First-principles data

1. NiAs-type PtSn (P63/mmc), (11-20) surface, 6.2 Å film: r²SCAN workfunction 4.67 eV
2. CuAl3 (C2/m), (010) surface, 8.4 Å film: r²SCAN workfunction 4.13 eV
3. Al2Ga2TeSeS2, sheet: BLYP+D3(BJ) enthalpy of mixing from the two-dimensional end members Ga4TeSeS2 and Al4TeSeS2 of the same structure type -30.98 meV atom⁻¹
4. orthorhombic tungsten carbide (W2C) (#60), (0 0 1) facet, 10.4-Å-thick slab: r2SCAN+SOC density of states N(E) averaged over approximately E_F ± 0.2 eV 0.580 states/eV per atom
5. BaSrNb2O6 (P4/mmm), neutral O vacancy (site 3 of 3), 30-atom cell, from the pure elements: GGA-PBE ΔE_f 6.16 eV
6. monoclinic Ga4AlPAs4 (#8), (0 1 0) facet, 6.0-Å-thick slab: GGA-PBEsol ionisation energy 5.16 eV
7. triclinic Ge2HfSiN4O2 (#1): SevenNet-l3i5 (machine-learned potential) K_0 79 GPa
8. orthorhombic HgMg2SeTe2 (#44), (1 0 0) facet, 9.0-Å-thick slab: GGA-PBEsol mean NN distance 2.668 Å, separation of the film's two opposite outermost atomic planes 7.191 Å, minimum distance between any two atoms 2.556 Å
9. YSc2Al3N6 (C2/m), neutral Y-on-Sc antisite, 36-atom cell: GGA-PBEsol average outward breathing displacement of the defect's nearest neighbours 0.075 Å, largest host-atom relaxation distance 0.185 Å
10. tetragonal Sr2CuO2Br2 (#139), (1 0 0) facet, 4.0-Å-thick slab: GGA-PBE mean NN distance 2.369 Å, separation of the film's two opposite outermost atomic planes 4.422 Å, minimum distance between any two atoms 1.928 Å
11. tetragonal aluminum tantalum oxide (AlTaO4) (#109), (1 1 0) facet, 9.2-Å-thick slab: vdW-DF-C09 (remark: doubtful: it includes the strain energy of another functional's geometry) surface energy 1.61 J/m^2
12. trigonal SiGe (#156), (11-20) facet, d_slab = 7.9 Å, hydrogen termination: HSE03 ionisation energy 4.95 eV
13. monoclinic WMo3Se2Te6 (#6), two-dimensional (2D) nanosheet, 1-layer slab: r²SCAN (remark: doubtful: it includes the strain energy of another functional's geometry) enthalpy of formation -0.31 eV/atom
14. zinc-blende InSb: PET-OMat-S (machine-learned potential) atomic volume 36.5 A^3/atom [lab value: volume = 34.12 Å³/atom (diffraction)]
15. InAl2Sb3 (I-4m2), neutral H interstitial, 30-atom cell: HSE (remark: doubtful) theoretical largest energy gap near the Fermi level 0.690 eV
16. monoclinic cadmium tin iodide (CdSnI4) (#12): LDA atomic volume 36.3 A^3/atom
17. tetragonal vanadium tantalum carbide (VTaC2) (#123): GGA-PBEsol density of states N(E) averaged over approximately E_F ± 0.4 eV 0.504 states/eV per atom
18. tetragonal Ru-Cu-Al compound RuCuAl4 (#97): PET-OMat-S (machine-learned potential) K_0 76 GPa
19. tetragonal niobium tungsten carbide (Nb5W3C8) (#139): GGA-PBEsol (remark: doubtful: the cell and its end members may not have kept one structure) formation energy referenced to the Fm-3m phases of NbC and WC -22.11 meV atom⁻¹
20. monoclinic Cd2P3Cl (#15), (0 0 1) facet, 11.3-Å-thick slab: SCAN E_vac − E_CBM 5.11 eV
21. hexagonal Ni-Fe compound NiFe (#187), (11-20) facet, 7.4-Å-thick slab: r²SCAN density of states N(E) averaged over approximately E_F ± 0.2 eV 0.765 states/eV per atom, maximum site-projected spin moment 3.138 Bohr magnetons
22. BiSbSeTe2 (P-1), neutral Se-on-Bi antisite, 30-atom cell: PBE+D3(BJ) average outward breathing displacement of the defect's nearest neighbours -0.035 Å, largest host-atom relaxation distance 0.247 Å
23. Cu3Ni3Se5S (P3m1): GGA-PBE (remark: doubtful: it includes the strain energy of another functional's geometry) enthalpy of formation -0.13 eV/atom
24. zinc-blende GaP (#216): GGA-PBE atomic volume 20.8 A^3/atom [lab value: volume = 20.24 Å³/atom (diffraction)]